Simulation summary

PET-OMat-S (machine-learned potential) predicts that VWPd in P4/nmm has a mean atomic volume of 15.0 Å3/atom.
hybrid DFT (HSE06) predicts that the (100) surface of KAu3Sn3 in Pmmn (4.7 Å film) has an ionisation energy of 3.51 eV.
MGGAC gives Sc8Ge3BiTe4 in R-3m an average DOS within approximately ±0.4 eV of the Fermi level of 0.231 states/eV per atom.
In experiments on GaP (F-43m), the volume is 20.24 Å³/atom (diffraction). hybrid DFT (HSE06) predicts that rock-salt GaP in Fm-3m has a mean atomic volume of 16.7 Å3/atom.
DFT (PBEsol) gives a neutral vacancy on the aluminum sublattice in NaTl2AlF6 in Fm-3m (cell size N_atoms = 40) (remark: doubtful: the result may have an error that comes from the set-up or the analysis) a max. atomic spin moment ms of 0.221 Bohr magnetons.
hybrid DFT (HSE06) predicts that zinc at the copper position (site 3 of 3) in Pt6Cu5Al in C2/m (1/15 substitution) has an average DOS within approximately ±0.4 eV of the Fermi level of 0.311 states/eV per atom.
TM gives Ca4Sb2N in I4/mmm an average DOS within approximately ±0.2 eV of the Fermi level of 0.479 states/eV per atom.
DFT (PBEsol) predicts that the (110) surface of Y3CuO6 in P-1 (11.5-Å-thick slab) has an ionisation energy of 5.65 eV.